| crystal | symmetry | case | theory | remark | result | observed |
|---|---|---|---|---|---|---|
| SrNa₂GeS₄ | I4̄2m | [001] axis strained uniaxially by +1.5% | r²SCAN | - | strain energy E_s 0.749 meV atom⁻¹; σ (uniaxial, tension positive) 0.713 GPa | - |
| RuLaBa₂O₆ | R3̄ | pressurized to 10 GPa | WC | - | highest spin magnetic moment among all atomic sites 1.491 Bohr magnetons | RuLaBa2O6 (P-1) at ambient pressure: ordered moment = 1.96 μB (powder, for Ru, neutron diffraction) |
| AlAgAs₂P₂ | C2 | - | PBEsol | doubtful | mean high-frequency relative permittivity 15.21; direction-averaged n(0) 3.900 | - |
| ScGe₂SbTe₅ | P3m1 | +1.6% [11̄00] uniaxial strain, lateral dimensions fixed | HSE06 | - | calculated direct band gap 0.651 eV | - |
| YSb | Fm3̄m | at the lattice parameters of YAs | PBE | - | average DOS within approximately ±0.2 eV of the Fermi level 0.155 states/eV per atom; mean Fermi velocity ⟨v_F⟩ 8.349 10⁵ m/s | - |
| PtHfSSe₃ | Pm | - | LDA | doubtful: it includes the strain energy of another functional's geometry | formation energy -0.9 eV per atom | - |
| Ge₂Sc₄Se₃Te₅ | R3m | - | rev-vdW-DF2 | - | average volume per atom 27 Å³/atom | - |
| Al₂YLuO₆ | P4/mmm | pressurized to 3 GPa | PBE | - | calculated band gap 3.0 eV | - |
| CuLaSbO | P4/nmm | - | PBE | - | average volume per atom 21 Å³/atom | - |
| InNaI₄ | - | atomically thin sheet | PBE0@PBE | - | EA 4.2 eV | - |
| ordered InSe₀.₅S₀.₅ | P6₃mc | - | PBE+D3(BJ) | - | CBM effective mass 0.11 m_0 | - |
| ScBN₂ | Pmmn | at the lattice parameters of InBN₂ | PBE | - | calculated direct band gap 1.496 eV | - |
| ordered W₀.₁₂₅Mo₀.₈₇₅ | P2/m | - | LDA | - | formation energy 0.0 eV per atom | - |
| Sn₆Y₃N₁₁ | P4bm | - | HSE06@PBE | - | calculated band gap 2.0 eV | - |
| CdHgS2 | Cm | -1% uniaxial strain along [100] | GLLB-SC | - | hole effective mass (harmonic mean over directions) 0.273 m_0 | - |
| epsilon-FeSi | - | (001) plane strained biaxially by +1.6%, remaining dimensions unchanged | r²SCAN | without LO-TO splitting | ω_max(Γ) 468 cm-1 | unstrained FeSi (cubic B20, P213): highest zone-centre phonon = 436 cm⁻¹ (Raman scattering) |
| ScLuO₃ | R3m | [0001] axis strained uniaxially by -1.5% | SCAN | - | calculated direct band gap 4.055 eV | - |
| MnOTe | Imm2 | (001)-plane biaxial strain: +1% | PBE | - | average DOS within approximately ±0.4 eV of the Fermi level 0.373 states/eV per atom; highest spin magnetic moment among all atomic sites 3.183 Bohr magnetons | - |
| BiKO₂ | P4mm | - | SevenNet-l3i5 (machine-learned potential) | doubtful: it relaxed to a cell whose proportions differ from the given one's by over 8% | elastic constant C11 32.65 GPa; elastic constant C12 77.00 GPa; elastic constant C13 16.91 GPa; elastic constant C33 17.98 GPa; elastic constant C44 14.23 GPa | - |
| WSSe | P6̄m2 | - | GW (G0W0@PBE) | doubtful | calculated band gap 1.3 eV | WSSe (P3m1): optical gap = 1.9 eV (film, 1 layer, 0 K, photoluminescence) |
| alpha-KHF2 | I4/mcm | - | PBEsol | - | min. optical phonon freq. at Γ (imag. as negative) 101.4 cm-1; mean high-frequency relative permittivity 1.939; direction-averaged n(0) 1.392; optical birefringence (extraordinary minus ordinary) -0.024 | refractive index = 1.342 (single crystal, at 589 nm, along c) |
| Pb₃Sn₂Si₃ | R3m | - | PET-OMAD-S (machine-learned potential) | without LO-TO splitting | ω_max(Γ) 316 cm-1 | - |
| SnHf₃O₈ | Amm2 | - | r²SCAN | doubtful: it includes the strain energy of another functional's geometry | formation energy -3.2 eV per atom | - |
| SnBaPCl | R3m | - | PBEsol | - | average volume per atom 31 Å³/atom | - |
| PX-phase TiPbO₃ | - | (110)-plane biaxial strain: +1% | PBEsol | - | calculated band gap 2.1 eV | - |
| CdMnSe2 | R-3m | -1.5% uniaxial strain along [0001] | PBE | - | mean lateral strain ε_lat 0.494 % | - |
| AlIn₆Sb₅As₂ | R3m | - | PET-OMat-S (machine-learned potential) | - | elastic constant C44 16.90 GPa; Poisson's ratio (Voigt–Reuss–Hill average) 0.292; empirically estimated Vickers hardness 2.951 GPa; longitudinal sound velocity v_l (polycrystalline) 3.576 km/s; polycrystalline transverse sound velocity 1.937 km/s; Debye temperature from elastic constants 199.5 K | - |
| Ni₃TiGeSi₃ | Pm | (001)-plane biaxial strain: +1.5% | PET-OMat-S (machine-learned potential) | doubtful: it relaxed to a cell whose proportions differ from the given one's by over 8% | average volume per atom 14 Å³/atom | - |
| ordered Sn₀.₅Si₀.₅Se₂ | C2 | (001)-plane biaxial strain: +1% | PBEsol | - | strain energy E_s 0.798 meV atom⁻¹; mean in-plane normal stress in the tension-positive convention 0.439 GPa | - |
| NiPtCo₆ | P4/mmm | - | LDA | - | total magnetic moment per atom 1.3 Bohr magnetons per atom | - |
| Ag3In4 | I4/mmm | +3% biaxial strain in the (001) plane | PBE+D3(BJ) | - | average DOS within approximately ±0.2 eV of the Fermi level 0.345 states/eV per atom | - |
| Nb₂MoCN₂ | P3m1 | - | r²SCAN | - | calculated density 8.288 g/cm³; mean nearest-neighbour (NN) spacing 2.162 Å; unit-cell parameter a 3.105 Å; lattice constant c 7.720 Å; mean Mo-site bond distance (CN = 6) 2.215 Å | - |